Calculations on HfRuN2 [P3m1] with PBEsol yield a density of 11.31 g/cc, a unit-cell parameter a of 3.139 Å and a c-axis length of 5.290 Å.
Calculations on Ba3SrNb2O9 [P-3m1] (+3% biaxial strain in the (0001) plane) with HSE06@PBE yield a calculated E_gap of 4.53 eV.
With MACE-MPA-0+D3(BJ) (machine-learned potential), we obtain for NaLiTaNbS6 [R3] a lowest zone-centre optic mode frequency (negative when imaginary) of 49.87 cm^-1.
With PBEsol, we obtain for In₄O₄SSe [P6̄m2, no. 187] (+0.5% (0001) biaxial strain) a total energy per atom referenced to zero strain of 0.336 meV/atom and an average in-plane stress (σxx + σyy)/2 (tensile > 0) of 0.958 GPa.
With PBEsol, we obtain for InO₃Sc [P6₃/mmc, no. 194] (remark: doubtful) a hole eff. mass (directional harmonic avg.) of 0.691 m_e.
Calculations on ordered Ga₀.₇₅Al₀.₂₅As [Pmm2, no. 25] ((100) in-plane biaxial strain of +2%, no out-of-plane cell relaxation) with MS2 yield an electron band mass of 0.06 m_e.
Calculations on BiS₄V [P6̄m2, no. 187] (opposite spins on successive (101̄0) layers) with PBE yield a density of states within about 0.4 eV of the Fermi energy of 0.720 states/eV per atom and a largest local magnetic moment (spin contribution) of 0.330 μ_B.
With PET-OMat-S (machine-learned potential), we obtain for h-Al₂Ti (+2.4% [100] uniaxial strain) a V/N of 16.1 Å^3/atom. When unstrained Al2Ti (Cmmm) is measured, the volume is 16.09 Å³/atom (diffraction).
With PBE, we obtain for ordered Hf₀.₅Ti₀.₅O₂ [P2₁/c, no. 14] a V/N of 11.7 Å^3/atom.
With PBE+D3, we obtain for Bi₃SbTe₆ [R3m, no. 160] ((0001) in-plane biaxial strain of -2.4%, no out-of-plane cell relaxation) a calculated E_gap of 0.19 eV.
Calculations on BGaNP [R3m, no. 160] (keeping the AlBNP lattice) with PBE+D3 yield a calculated direct gap Eg,dir of 0.854 eV.
Calculations on titania [P3₁21, no. 152] (keeping the GeO₂ lattice) with LDA yield a calculated E_gap of 3.49 eV. When unstrained TiO2 (phase not stated) is measured, the band gap is 3.2 eV (bulk).
Calculations on InCuSnBi [P3m1] with r²SCAN yield a calculated E_gap of 0.00 eV.
With rVV10, we obtain for BN [Fm-3m] a total energy with respect to the P63/mmc structure of 1923 meV/atom.
With PBEsol, we obtain for HfNbC2 [P4/mmm] (+3% biaxial strain in the (001) plane) a density of states within about 0.2 eV of the Fermi energy of 0.304 states/eV per atom, a mean carrier speed at the Fermi energy of 7.043 10⁵ m/s, a total energy per atom referenced to zero strain of 40.88 meV/atom and an average in-plane stress (σxx + σyy)/2 (tensile > 0) of 17.36 GPa.
With r²SCAN, we obtain for ordered Zr₀.₂₅Ti₀.₇₅Si₂ [Amm2, no. 38] a unit-cell parameter a of 7.176 Å, a cell parameter along the b axis of 3.574 Å, a c-axis length of 13.91 Å, a density of 4.277 g/cc, a mean NN distance of 2.503 Å and a shortest Ti–neighbor distance in the first coordination shell of 2.584 Å.